DFT results

Compound; Symmetry; Case; Method; Remark; Bulk modulus [GPa]; expt.
Cd2SeTe; P3m1; -; bond-order (force field); -; 43; -
maldonite (BiAu2); -; -; DFT-r2SCAN; -; 111; -
R8 Ge; -; -; MACE-MPA-0 (machine-learned potential); -; 66; Ge (phase not stated): bulk modulus 75.4 GPa (273 K, cubic, from single-crystal elastic constants)
WTaGeSi3; P4mm; -; SevenNet-l3i5 (machine-learned potential); -; 200; -
BiZnCa4; P4mm, No. 99; -; PET-MAD-S 1.6 (machine-learned potential); -; 27; -
fluorite-type SnO2; -; -; DFT-PBEsol; -; 209; SnO2 (rutile, P42/mnm): bulk modulus 212.3 GPa
MnInSr2O5F; Pmmm, No. 47; -; DFT-PBEsol; not the ground state; 138; -
AlN; P63/mmc, No. 194; started as NiAs type; TPSS; -; 247; AlN (wurtzite, P63mc): bulk modulus 210 GPa (300 K)
Al2SbAs; P3m1, No. 156; -; PBE+D3(BJ); -; 61; -
NbTiNO3; P21, No. 4; -; MACE-MPA-0 (machine-learned potential); -; 166; -
VNbC2; Fd-3m; -; PET-OMAD-S (machine-learned potential); -; 285; -
GaInAsSb; P3m1, No. 156; -; PET-OMAD-S (machine-learned potential); -; 48; -
Al3Co2; R-3m, No. 166; -; PET-OMat-S (machine-learned potential); -; 126; -
CdSe; Fm-3m; -; DFT-PBEsol; -; 72; bulk modulus 74 GPa (6-coordinate, high-pressure phase)
C40 TaSi2; P6422; -; DFT-r2SCAN; -; 196; bulk modulus 192.5 GPa (295 K, resonant ultrasound spectroscopy)
PtSnTe4; P3m1, No. 156; -; PBE+D3(BJ); -; 49; -
LuScSi2O7; C2, No. 5; -; SevenNet-0 (machine-learned potential); -; 149; -
NiW3; Pm-3m, No. 221; -; DFT-PBEsol; doubtful; 297; -
Sc4Te3; R-3m, No. 166; -; PET-OMat-S (machine-learned potential); -; 58; -
GeSi7; I-42m, No. 121; on the lattice of SnSi7; DFT-PBE; -; 65; -
Cu3Ru; Pmmm, No. 47; -; PET-OMat-S (machine-learned potential); -; 166; -
Mg4ZrSnSi2N8; P1; -; PET-OMAD-S (machine-learned potential); -; 140; -
HfCrN2; P4/mmm; -; PET-OMat-S (machine-learned potential); -; 220; -
4H-ZnS; P63mc, No. 186; started as P63mc (form 2); Stillinger-Weber (force field); -; 80; ZnS (cubic, F-43m): bulk modulus 77.1 GPa